[r2SCAN+rVV10] rock-salt CaSe (remark: without LO-TO splitting): highest-frequency Γ mode without LO–TO splitting = 186 cm-1; vs lab value: highest zone-centre phonon 168 cm⁻¹ (single crystal, infrared reflection)
[DFT (r2SCAN)] K2Nd2IrO7 in R-3c: average volume per atom = 14.8 Å^3/atom
[r2SCAN+rVV10] GdRbS2 in R-3m: average volume per atom = 27.6 Å^3/atom; vs lab value: volume 27.71 Å³/atom (293 K, diffraction)
[hybrid DFT (HSE06)] LiK3P2O7 in C2221: optical dielectric constant = 2.28, n = 1.51, birefringence = 0.011, reflectivity below the band gap = 0.041, electronic polarizability = 13.4 Å³ per formula unit
[DFT (r2SCAN)] CaZnAsF in P4/nmm: vibrational Helmholtz energy A_vib at 50 K = 33 meV per atom, vibrational Helmholtz energy A_vib at 100 K = 30 meV per atom, vibrational Helmholtz energy A_vib at 200 K = 13 meV per atom, vibrational Helmholtz energy A_vib at 298 K = -15 meV per atom, vibrational Helmholtz energy A_vib at 600 K = -143 meV per atom, vibrational Helmholtz energy A_vib at 1000 K = -372 meV per atom
[r2SCAN+U] Ni4MgO8 in R-3m: average volume per atom = 10.3 Å^3/atom
[hybrid DFT (HSE06)] HgO in P3221, O 1s core electrons: EB measured from E_VBM = 526.98 eV
[HSE06+SOC] fluorite-type SrCl2 in Fm-3m, mobile holes (h⁺): max. power factor/τ (T = 300 K) = 29 ×10¹⁰ W/(m K² s), max. power factor/τ (T = 600 K) = 64 ×10¹⁰ W/(m K² s), max. power factor/τ (T = 900 K) = 98 ×10¹⁰ W/(m K² s)